Simulation summary

HSE06@PBE predicts that InGaAlSb3 in P1, triclinic has a calculated largest eigenvalue gap in the neighborhood of the Fermi level of 0.772 eV and a calculated energy gap between occupied and unoccupied states of 0.772 eV.
HSE06 predicts that a C dopant on a N site (next to 1 Si) in ZnSiN2 in R3m, rhombohedral (1-in-14 replacement) has a calculated largest eigenvalue gap in the neighborhood of the Fermi level of 0.871 eV, a calculated energy gap between occupied and unoccupied states of 0.000 eV, a net spin magnetic moment per cell of 1 μB and a maximum site-projected spin moment of 0.255 μB.
LDA predicts that a F dopant on an O site (site 3 of 3) in HfSn3O8 in C2/m, monoclinic (1-in-16 replacement) has a calculated largest eigenvalue gap in the neighborhood of the Fermi level of 1.704 eV and a calculated energy gap between occupied and unoccupied states of 0.000 eV.
PBE+D3(BJ) gives Al5GaN6 in P31m, trigonal a calculated largest eigenvalue gap in the neighborhood of the Fermi level of 3.635 eV and a calculated energy gap between occupied and unoccupied states of 3.635 eV.
PBE0@PBE predicts that a neutral O interstitial in rutile GeO2 in P42/mnm (24-atom cell) has a calculated largest eigenvalue gap in the neighborhood of the Fermi level of 4.353 eV and a calculated energy gap between occupied and unoccupied states of 4.353 eV. Measurements on undoped GeO2 (rutile, P42/mnm) find a band gap of 4.68 eV.
PBEsol predicts that Zr substituting for Y (site 1 of 2) in YGaAlN3 in Cm (25% Zr) has a calculated largest eigenvalue gap in the neighborhood of the Fermi level of 2.055 eV and a calculated energy gap between occupied and unoccupied states of 0.000 eV.
PBE0+D3(BJ) predicts that Zr2N2S in P63/mmc has a calculated largest eigenvalue gap in the neighborhood of the Fermi level of 2.155 eV and a calculated energy gap between occupied and unoccupied states of 2.155 eV. In the lab, Zr2N2S (P63/mmc) shows an optical gap of 2.9 eV (film, nanostructure, 99 nm, ellipsometry).
HSE06 predicts that diamond cubic Si in Fd-3m has a calculated largest eigenvalue gap in the neighborhood of the Fermi level of 1.331 eV and a calculated energy gap between occupied and unoccupied states of 1.331 eV. In the lab, it shows a band gap of 1.1 eV (diamond cubic).
LDA gives a neutral In vacancy (next to 1 As and 3 P) in In3Al2P4As in Cm (30-atom cell) a calculated largest eigenvalue gap in the neighborhood of the Fermi level of 0.731 eV and a calculated energy gap between occupied and unoccupied states of 0.000 eV.
PBE gives N substituting for O (next to 2 Nb and 1 Ta) in TaNbO5 in Pmn21 (1 in 20) a calculated largest eigenvalue gap in the neighborhood of the Fermi level of 0.899 eV and a calculated energy gap between occupied and unoccupied states of 0.000 eV.
HSE06 gives As substituting for Te in Li3SbTe4 in P-43m (1 in 16) (remark: doubtful) a calculated largest eigenvalue gap in the neighborhood of the Fermi level of 0.985 eV.
PBEsol predicts that a Mn dopant on a Zn site in CdZnTe2 in P3m1, trigonal (1-in-9 replacement) has a calculated largest eigenvalue gap in the neighborhood of the Fermi level of 0.531 eV and a calculated energy gap between occupied and unoccupied states of 0.531 eV.